DFT results

Crystal & Space group & Case & Functional & Theoretical electronic band gap [eV] & lab value \\
\hline
orthorhombic ZnV$_2$O$_6$ & No. 38 & - & DD-r2SCANH & 4.50 & ZnV2O6 (C2/m): band gap 2.09 eV (powder, diffuse reflectance) \\
VFeCoAl & F-43m & - & r²SCAN & 0.00 & - \\
tetragonal Y$_2$CuGa & No. 123 & - & GGA-PBEsol & 0.00 & - \\
Y3InO & Pm-3m & - & LDA & 0.00 & - \\
monoclinic PbHg$_4$Te$_3$Se$_2$ & No. 12 & - & HSE06 & 0.00 & - \\
orthorhombic AlSbO$_4$ & No. 63 & - & GW (G₀W₀@HSE06) & 4.32 & - \\
triclinic Al$_4$Se$_3$SH$_4$ & No. 1 & - & HSE06+D3(BJ) & 2.61 & - \\
orthorhombic K$_2$Li$_4$BiSb & No. 25 & - & GLLB-SC & 1.77 & - \\
tetragonal ordered Ga$_{0.2}$Al$_{0.8}$P & No. 119 & - & HSE06 & 2.28 & - \\
tetragonal MnNiCu & No. 107 & - & GGA-PBEsol & 0.00 & - \\
cubic WTa & No. 227 & constrained to the WMo lattice & MS-B86bl & 0.00 & - \\
TaWGe2Si2 & C2/m & - & HSE06 & 0.00 & - \\